{"compound": "Be2CuGaSe4", "space_group": "I-42m", "method": "GGA-PBEsol", "min. optical phonon freq. at Γ (imag. as negative) [1/cm]": 93.62, "average ε∞": 8.012, "mean long-wavelength refractive index": 2.830}
{"compound": "Cs2SnZn2Te4", "space_group": "No. 12", "method": "GGA-PBEsol", "min. optical phonon freq. at Γ (imag. as negative) [1/cm]": 39.26}
{"compound": "wurtzite ZnS", "space_group": "P63mc", "system": "+1.5% uniaxial strain along [1-100]", "method": "GGA-PBEsol", "min. optical phonon freq. at Γ (imag. as negative) [1/cm]": 68.33, "average lattice thermal conductivity at 300 K [W/m·K]": 38.85, "κph(300 K) perpendicular to the c axis [W/m·K]": 39.09, "κL,c(300 K) [W/m·K]": 38.36, "average lattice thermal conductivity of the isotopically pure crystal at 300 K [W/m·K]": 43.77, "experiment": "unstrained ZnS (F-43m): thermal conductivity 27 W/(m K) (300 K), thermal conductivity 27 W/(m K) (m-ZnS grade); unstrained ZnS (wurtzite, P63mc): thermal conductivity 27 W/(m K) (in the basal plane)"}
{"compound": "SnTe", "space_group": "Pnma", "system": "-1% biaxial strain in the (100) plane", "method": "r²SCAN+rVV10", "min. optical phonon freq. at Γ (imag. as negative) [1/cm]": 20.61}
{"compound": "La4Au3Zn", "space_group": "P4/mmm", "system": "at 8 GPa", "method": "GGA-PBEsol", "min. optical phonon freq. at Γ (imag. as negative) [1/cm]": 36.70}
{"compound": "BeAg2TiSe4", "space_group": "I-4", "method": "CAM-B3LYP", "min. optical phonon freq. at Γ (imag. as negative) [1/cm]": 41.50}
{"compound": "ordered Cd0.75Zn0.25S", "space_group": "No. 215", "system": "pressure: 6 GPa", "method": "GGA-PBEsol", "min. optical phonon freq. at Γ (imag. as negative) [1/cm]": 37.47, "average lattice thermal conductivity at 300 K [W/m·K]": 4.245, "average lattice thermal conductivity of the isotopically pure crystal at 300 K [W/m·K]": 4.344}
{"compound": "Hf3C2O", "space_group": "No. 164", "method": "SevenNet-0 (machine-learned potential)", "min. optical phonon freq. at Γ (imag. as negative) [1/cm]": 77.62}
{"compound": "Rh4Pt", "space_group": "I4/m", "system": "on the lattice of Rh4Ni", "method": "GGA-PBEsol", "min. optical phonon freq. at Γ (imag. as negative) [1/cm]": 179.2}
{"compound": "AuCu4Pd", "space_group": "F-43m", "method": "GGA-PBEsol", "min. optical phonon freq. at Γ (imag. as negative) [1/cm]": 64.31}
{"compound": "chalcopyrite cadmium germanium arsenide", "system": "[001]–[110] shear strain: +1.2%", "method": "PET-OMAD-S (machine-learned potential)", "min. optical phonon freq. at Γ (imag. as negative) [1/cm]": 38.57}
{"compound": "ReMoS3Te", "space_group": "No. 156", "system": "pressure: 3 GPa", "method": "HSE06+D3(BJ)", "min. optical phonon freq. at Γ (imag. as negative) [1/cm]": 41.58}
{"compound": "AgHSe", "space_group": "Aem2", "system": "+2% biaxial strain in the (100) plane", "method": "r²SCAN+D3(BJ)", "min. optical phonon freq. at Γ (imag. as negative) [1/cm]": 47.94}
{"compound": "ordered GaP0.2As0.8", "space_group": "No. 160", "method": "GGA-PBEsol", "min. optical phonon freq. at Γ (imag. as negative) [1/cm]": 44.44}
{"compound": "Y3Rh2Ag", "space_group": "No. 123", "method": "GGA-PBEsol", "min. optical phonon freq. at Γ (imag. as negative) [1/cm]": 60.90, "phonon-limited basal-plane resistivity at 300 K [uOhm cm]": 13.70, "ρc (phonon-limited, 300 K) [uOhm cm]": 16.57, "e-ph coupling constant": 0.262, "electronic mean free path ℓ at 300 K [nm]": 9.864}
{"compound": "As2CuO4", "space_group": "No. 130", "method": "GGA-PBEsol", "remark": "not the ground state", "min. optical phonon freq. at Γ (imag. as negative) [1/cm]": 42.00}